LDA gives chalcopyrite magnesium silicon arsenide a calculated energy band gap of 1.11 eV. Experimentally, MgSiAs2 (I-42d) has a band gap of 1.83 eV.
Hartree-Fock predicts that YCuOTe (P4/nmm, #129) (at 5 GPa) has an average volume per atom of 19.7 A^3/atom.
LDA (VWN) predicts that Au2CuAl (P4/mmm, #123) has a calculated energy band gap of 0.00 eV.
CAM-B3LYP gives 2H-YCuO2 (P6_3/mmc, #194) a calculated energy band gap of 7.22 eV. When YCuO2 (phase not stated) is measured, the optical gap is 3.5 eV.
r²SCAN gives Hf2CrMn3 (R-3m, #166) (-0.75% uniaxial strain along [1-100]) (remark: doubtful) a density of states within about 0.2 eV of the Fermi energy of 0.610 states/eV per atom, a spin polarization near the Fermi level of 3.15 %, a largest on-site spin moment of 2.721 μB, a strain energy of 0.586 meV/atom and a longitudinal stress in uniaxial tension (+) or compression (−) of -1.660 GPa.
r²SCAN+D4 gives SrLuAuS3 (Cmcm, #63) (remark: doubtful: it includes the strain energy of another functional's geometry) an E_f of -1.80 eV atom⁻¹.
RS-DDH gives Na3TeO3F3 (R3, #146) a calculated direct band gap of 6.983 eV.
MACE-MPA-0 (machine-learned potential) predicts that zinc tantalate (P4_2/mnm, #136) (+1.5% uniaxial strain along [001]) has a strain energy of 2.262 meV/atom and a longitudinal stress in uniaxial tension (+) or compression (−) of 4.039 GPa.
GGA-PBEsol predicts that antiperovskite Sr3PbO (Pm-3m, #221) (-2% biaxial strain in the (110) plane) has an average volume per atom of 26.0 A^3/atom. When unstrained Sr3PbO (Pm-3m) is measured, the volume is 27.32 Å³/atom (diffraction).
r²SCAN predicts that Ge3C (Imm2, #44) has a density of states within about 0.4 eV of the Fermi energy of 0.086 states/eV per atom, a polycrystalline shear modulus in the Voigt-Reuss-Hill approximation of 78.01 GPa, a Young's modulus (Voigt–Reuss–Hill average) of 187.6 GPa, a maximum zone-centre phonon frequency ω_max of the modelled cell of 654.6 1/cm, an enthalpy of mixing ΔH_mix with respect to pure P63/mmc germanium and P63/mmc carbon of 398.0 meV/atom and a VRH Poisson's ratio of 0.202.
TPSS gives ordered Sc0.25In0.25Al0.5N (C2/m, #12) an electron effective mass m* of 0.57 m0.
HSE predicts that ferroelectric lithium niobate (R3c, #161) (-0.5% biaxial strain in the (0001) plane) has a calculated direct band gap of 5.117 eV. Experiment gives unstrained LiNbO3 (R3c) a smallest direct gap of 3.8 eV (single crystal, optical absorption).